Simulation summary

Q: What does GFN1-xTB (tight binding) give for Ge4 Si1 [Imma] (-1.5% biaxial strain parallel to (001)) (remark: doubtful: the gap is so narrow that the bands may be crossed or inverted)?
A: The computed bandgap is 0.04 eV.
As measured, unstrained Ge0.8Si0.2 (alloy, Fd-3m) has a band gap of 0.86 eV (single crystal).

Q: What does GW (G0W0@PBEsol) give for 3C-SiC (uniaxially strained by +1.5% along [110])?
A: The computed bandgap is 2.10 eV.
When unstrained SiC (β (cubic, diamond-type), F-43m) is measured, the band gap is 2.2 eV.

Task: estimate the HSE06@PBE result for Ge2 Hf1 O8 Sn1 [Cmm2] (+2.25% biaxial strain parallel to (001)).
Answer: computed bandgap 3.36 eV

Task: estimate the HSE06@PBE result for Mo1 S2 Se2 W1 [Pm] (+2% biaxial strain parallel to (001)).
Answer: computed bandgap 0.91 eV
When Mo1 S2 Se2 W1 (alloy, P63/mmc) is measured, the optical gap is 1.74 eV (nanostructure, UV-Vis absorbance).

Q: What does HSE06@PBE give for Ga2 S1 Se1 [R3m] (external pressure of 3 GPa)?
A: The computed bandgap is 1.56 eV.

Q: What does DFT-PBE give for C2 Ge2 Si3 Sn1 [Pm] (sheared by +4.5% between the [001] and [010] axes)?
A: The computed bandgap is 0.00 eV.

Q: What does GW (G0W0@PBE) give for CsMgF3 [Pm-3m]?
A: The computed bandgap is 10.58 eV.

Q: What does DFT (LDA) give for double perovskite Rb2AgSbCl6?
A: The computed bandgap is 0.93 eV.